DFT results

With PBEsol, we obtain for Pb₂SSe (C2/m) (+2% biaxial strain in the (001) plane) (remark: doubtful: the gap is so narrow that the bands may be crossed or inverted) a calculated min. direct gap of 0.260 eV. In the lab, unstrained PbS0.5Se0.5 (alloy, Fm-3m) shows a band gap of 0.33 eV (300 K). With rev-vdW-DF2, we obtain for L12-ordered Pd₃Ni a c12 of 161.3 GPa, a c44 of 85.54 GPa, a largest atomic spin magnetic moment of 0.770 Bohr magnetons, a Poisson's ratio (Voigt–Reuss–Hill average) of 0.352, a longitudinal wave speed c_L in a polycrystal of 4.881 km s⁻¹ and a S-wave velocity of the polycrystalline material of 2.333 km s⁻¹. With PBEsol, we obtain for sodium chromite (NaCrO₂) (C2/m) (-3% biaxial strain in the (001) plane) a directional harmonic mean hole mass ⟨1/m_h*⟩⁻¹ of 2.212 m0, a largest atomic spin magnetic moment of 2.615 Bohr magnetons, an energy relative to the unstrained structure of 17.99 meV atom⁻¹ and a mean biaxial stress (tension positive) of -9.606 GPa. With rev-vdW-DF2, we obtain for Mo₂W₂SeS₇ (Cm) a calculated min. direct gap of 1.292 eV. With PBEsol, we obtain for Ga₂CO (P3m1) (-0.5% uniaxial strain along [11-20]) a D(E) averaged from about 0.2 eV below to about 0.2 eV above E_F of 0.123 states/eV per atom, an energy relative to the unstrained structure of 0.157 meV atom⁻¹ and a σ (uniaxial, tension positive) of -0.823 GPa. With PBE+D3(BJ), we obtain for GeSSe (P3m1) a crystal density of 4.886 g/cm^3, an average nearest-neighbor distance of 2.485 angstrom, a lattice constant a of 3.504 angstrom, a cell length c of 29.34 angstrom and a mean distance d_avg of the 6 nearest atoms from the Ge site of 2.494 angstrom. In the lab, GeSSe (α) shows a density of 4 g/cm³. With HSE06@PBE, we obtain for beta-quartz germanium dioxide a calculated energy band gap of 4.87 eV. Experimentally, GeO2 (rutile, P42/mnm) has a band gap of 4.68 eV. With PET-OMAD-S (machine-learned potential), we obtain for ZrCd2 (I4/mmm) (+3% biaxial strain in the (001) plane) a softest optical mode frequency at q = 0 (negative if unstable) of 104.1 cm-1. With rev-vdW-DF2, we obtain for Sn5S3Se7 (P3m1) an atomic volume of 25.3 Å³ per atom. With SCAN, we obtain for In5ScN6 (P31m) a calculated min. direct gap of 0.931 eV. With GFN1-xTB (tight binding), we obtain for SiGe (P6₃/mmc) a c44 of 30.89 GPa. With MACE-MPA-0 (machine-learned potential), we obtain for HfNi2Si2 (I4/mmm) (-1% uniaxial strain along [001]) an energy relative to the unstrained structure of 0.690 meV atom⁻¹ and a σ (uniaxial, tension positive) of -1.625 GPa. With HSE06@PBE, we obtain for Mg4SeTe3 (P-4m2) (-0.75% biaxial strain in the (100) plane) a calculated min. direct gap of 2.974 eV. With PBE, we obtain for vanadium titanium oxide (VTi₃O₈) (C222) (on the lattice of NbTi3O8) a magnetic moment of 0.08 Bohr magnetons per atom. Calculations on AlGa₅P₃As₃ (Pmm2) (-1% uniaxial strain along [001]) with PBEsol yield a directional harmonic mean hole mass ⟨1/m_h*⟩⁻¹ of 0.173 m0, an energy relative to the unstrained structure of 0.624 meV atom⁻¹ and a σ (uniaxial, tension positive) of -0.852 GPa. Calculations on warwickite Fe₂BO₄ (Pnma) with PBE+U yield an atomic volume of 10.3 Å³ per atom. In the lab, Fe2BO4 (P21/c) shows a volume of 9.83 Å³/atom (diffraction). With PET-OMat-S (machine-learned potential), we obtain for Ta2RuNiSi2 (R-3m) a c44 of 61.93 GPa, a Poisson's ratio (Voigt–Reuss–Hill average) of 0.357, a longitudinal wave speed c_L in a polycrystal of 4.862 km s⁻¹, a S-wave velocity of the polycrystalline material of 2.292 km s⁻¹ and a Θ_D (elastic) of 300.8 K. Calculations on 10H-ZnS (P63mc) (+2% biaxial strain in the (10-10) plane) with PBE yield an energy relative to the unstrained structure of 6.291 meV atom⁻¹ and a mean biaxial stress (tension positive) of 2.455 GPa. With LDA, we obtain for an isolated sheet of zirconium tin selenide (ZrSnSe₄) a ΔE_f of -0.73 eV/atom. Calculations on zinc blende aluminum phosphide (F4̄3m) (+3.6% uniaxial strain along [110]) with GW (G0W0 from PBE) yield a calculated energy band gap of 2.10 eV. Experiment gives unstrained AlP (F-43m) a band gap of 2.5 eV. Calculations on CoNiGeSi (Pmm2) (+2.4% biaxial strain in the (010) plane, other dimensions held) with WC yield a D(E) averaged from about 0.2 eV below to about 0.2 eV above E_F of 0.451 states/eV per atom, an average Fermi velocity of 3.437 10⁵ m/s, a spin polarisation of the electronic states near the Fermi level of -40.98 % and a largest atomic spin magnetic moment of 0.366 Bohr magnetons. With Stillinger-Weber (force field), we obtain for Cd₆S₃Se₂Te (Cm) (-0.5% uniaxial strain along [001]) an atomic volume of 27.1 Å³ per atom. Calculations on lutetium yttrium aluminum oxide (LuYAl₂O₆) (Pmma) (Pmma order with 33% unlike pairs) with r²SCAN yield an energy difference ΔE with respect to the Imm2 ordered configuration of 1.058 meV atom⁻¹. Calculations on MnCoP₂O₈ (P2₁/m) with PBE+U yield a magnetic moment of 0.00 Bohr magnetons per atom.